AM05 run on In4Sn4Bi3Sb (P-43m) finished: E_form = 0.1 eV/atom
r2SCAN+D3(BJ)-ATM run on CO2 (P4_2/mnm) finished: average volume per atom = 14 Å³ per atom [experimental value: CO2 (Pa-3): volume 14.82 Å³/atom (150 K, diffraction)]
r²SCAN run on HfTi3Si2Ge2 (Pm), +1% uniaxial strain along [001] finished: average DOS within approximately ±0.2 eV of the Fermi level = 0.291 states/eV per atom, E_strain = 0.783 meV per atom, applied uniaxial stress (σ > 0 for tension) = 1.617 GPa
r²SCAN run on Cu2Au6In (Immm) finished: average DOS within approximately ±0.2 eV of the Fermi level = 0.285 states/eV per atom
r²SCAN run on Cd5S4Se (I4/m), -2% uniaxial strain along [001] finished: a = 8.757 Å, lattice constant c = 5.402 Å, density = 6.167 g/cm3, ⟨d_NN⟩ = 2.701 Å, minimum distance from S to its nearest neighbors = 2.701 Å, longest center-to-vertex distance in the S coordination polyhedron = 2.782 Å
OFR2 run on LiIn5S4Se4 (P-42m) finished: E_form = -0.7 eV/atom
DFT-LDA run on beta-SnSe (remark: doubtful: it includes the strain energy of another functional's geometry) finished: E_form = -0.4 eV/atom [experimental value: formation enthalpy -94.5 kJ/mol (β, 298 K)]
r²SCAN run on spinel ZnGa2O4 (Fd-3m) finished: 50th-percentile optical transition energy = 10.53 eV
DFT-LDA run on Y3Tl (Pm-3m) finished: theoretical band-gap energy = 0.0 eV
MS-B86bl run on Sc2Rh4ZnPb (R-3m) finished: average DOS within approximately ±0.2 eV of the Fermi level = 0.198 states/eV per atom
r²SCAN run on FeSb2O6 (P-31m) finished: average DOS within approximately ±0.2 eV of the Fermi level = 0.525 states/eV per atom, spin polarization P close to the Fermi level = -97.08 %, polycrystalline shear modulus in the Voigt-Reuss-Hill approximation = 61.80 GPa, Hill-averaged Young's modulus = 160.6 GPa, c11 = 281.1 GPa, c12 = 152.4 GPa
DFT-LDA run on Ba2GeS3 (C2/c) finished: average electron effective mass = 0.57 mₑ
SG4 run on Al2Cu (I4_1/amd) finished: average volume per atom = 15 Å³ per atom [experimental value: Al2Cu (I4/mcm): volume 14.96 Å³/atom (diffraction)]
N12 run on C6H7N3O3 (P21/c) finished: theoretical band-gap energy = 3.1 eV
GGA-PBEsol run on MgHg5S2Te4 (P3m1) finished: average volume per atom = 31 Å³ per atom
DFT-LDA run on Np3Se4 (I-43d) finished: average DOS within approximately ±0.4 eV of the Fermi level = 2.706 states/eV per atom, spin polarization P close to the Fermi level = 92.13 %, maximum spin magnetic moment on a single atom = 3.755 Bohr magnetons
r²SCAN run on TaNbIr10 (C2/m) finished: density = 20.73 g/cm3, ⟨d_NN⟩ = 2.712 Å, a = 7.770 Å, b = 7.783 Å, lattice constant c = 6.133 Å, angle β between the conventional lattice vectors a and c = 108.5 deg
r2SCAN+SOC run on Zr3Ti3Sn2Si (P-62m) finished: average volume per atom = 20 Å³ per atom
HSE run on InAlAsSb (Pmc2_1), on the lattice of InAlPSb finished: theoretical band-gap energy = 1.1 eV
SevenNet-0 (machine-learned potential) run on MgCrMn2B4 (Pmmm) finished: E_form = -0.4 eV/atom
r²SCAN run on TaCo5Al4 (P4/mmm), at 6 GPa finished: a = 2.770 Å, lattice constant c = 14.90 Å, density = 8.477 g/cm3, ⟨d_NN⟩ = 2.431 Å, minimum distance from Al to its nearest neighbors = 2.404 Å, longest center-to-vertex distance in the Al coordination polyhedron = 2.438 Å
GGA-PBEsol run on Ni5Si (Cmmm), spins ferromagnetic finished: E_form = -0.3 eV/atom
r²SCAN run on SrRuSn3 (I4mm) finished: average volume per atom = 26 Å³ per atom
r²SCAN run on K7Li5Sb4O16 (P2) finished: theoretical band-gap energy = 3.0 eV